Computed values

- Cd3O2S [Cmc21]: HSE theoretical smallest direct band-gap energy E_g,dir 1.46 eV, theoretical SOC-corrected band gap 1.46 eV, volumetric mass density 5.90 g cm⁻³, ΔE vs. competing phases 26 meV per atom
- tin oxide (Sn₂O₃) [P2₁/c]: HSE theoretical smallest direct band-gap energy E_g,dir 2.61 eV
- yttrium gallium nitride (YGa₃N₄) [Cm]: r²SCAN theoretical smallest direct band-gap energy E_g,dir 2.09 eV
- Au₂Se₄SiSr [C222₁]: HSE theoretical smallest direct band-gap energy E_g,dir 1.75 eV, theoretical SOC-corrected band gap 1.27 eV
- magnesium zirconium oxide (MgZrO₃) [R3̄]: HSE theoretical smallest direct band-gap energy E_g,dir 6.34 eV, volumetric mass density 4.70 g cm⁻³, ΔE vs. competing phases 65 meV per atom
- Li3Cd2SbO6 [C2/m]: HSE theoretical smallest direct band-gap energy E_g,dir 3.81 eV
- Ba3Y2O6 [I4/mmm]: HSE theoretical smallest direct band-gap energy E_g,dir 3.99 eV
- Zn3Ta2O8 [C2/c]: HSE theoretical smallest direct band-gap energy E_g,dir 5.52 eV, theoretical SOC-corrected band gap 5.51 eV [measured: band gap 4.5 eV (powder, UV-Vis diffuse reflectance)]
- Ca₃GeN₃ [R3̄]: HSE theoretical smallest direct band-gap energy E_g,dir 1.67 eV, volumetric mass density 3.45 g cm⁻³, ΔE vs. competing phases -9 meV per atom
- W3MoSe8 [P-6m2]: r²SCAN+rVV10 theoretical smallest direct band-gap energy E_g,dir 1.32 eV
- AgAlSeS [Cc]: r²SCANh theoretical smallest direct band-gap energy E_g,dir 2.77 eV, theoretical SOC-corrected band gap 2.75 eV, volumetric mass density 4.48 g cm⁻³, ΔE vs. competing phases 4 meV per atom
- AsF₆In [R3̄]: HSE theoretical smallest direct band-gap energy E_g,dir 4.89 eV, theoretical SOC-corrected band gap 4.71 eV
- GeS₈Sb₄ [F4̄3m]: HSE theoretical smallest direct band-gap energy E_g,dir 1.91 eV, theoretical SOC-corrected band gap 1.39 eV
- ordered AgCd₀.₅Zn₁.₅GaS₄ [P1]: HSE theoretical smallest direct band-gap energy E_g,dir 2.71 eV
- Cd4TeSe2S [I-42m]: HSE theoretical smallest direct band-gap energy E_g,dir 1.52 eV, theoretical SOC-corrected band gap 1.38 eV
- Ag₂GeMgS₄ [I4̄]: HSE theoretical smallest direct band-gap energy E_g,dir 2.43 eV
- uranium tungsten oxide (UWO₅) [P222₁]: HSE theoretical smallest direct band-gap energy E_g,dir 0.48 eV
- Cu₂GeMgSTe₃ [Cm]: HSE06+D3 theoretical smallest direct band-gap energy E_g,dir 1.32 eV, theoretical SOC-corrected band gap 1.07 eV, volumetric mass density 5.36 g cm⁻³, ΔE vs. competing phases 110 meV per atom
- SrCaTi2O6 [Pmc21]: HSE theoretical smallest direct band-gap energy E_g,dir 3.93 eV, theoretical SOC-corrected band gap 3.88 eV
- Al₇AsO₄₄Te₁₆ [P1]: r²SCANh theoretical smallest direct band-gap energy E_g,dir 3.75 eV, theoretical SOC-corrected band gap 3.65 eV, volumetric mass density 5.07 g cm⁻³, ΔE vs. competing phases 21 meV per atom
- Cd2GeSiP4 [I-4]: HSE theoretical smallest direct band-gap energy E_g,dir 2.08 eV, theoretical SOC-corrected band gap 2.07 eV
- potassium zinc arsenide (K₄ZnAs₂) [R3̄m]: HSE theoretical smallest direct band-gap energy E_g,dir 1.44 eV, theoretical SOC-corrected band gap 1.35 eV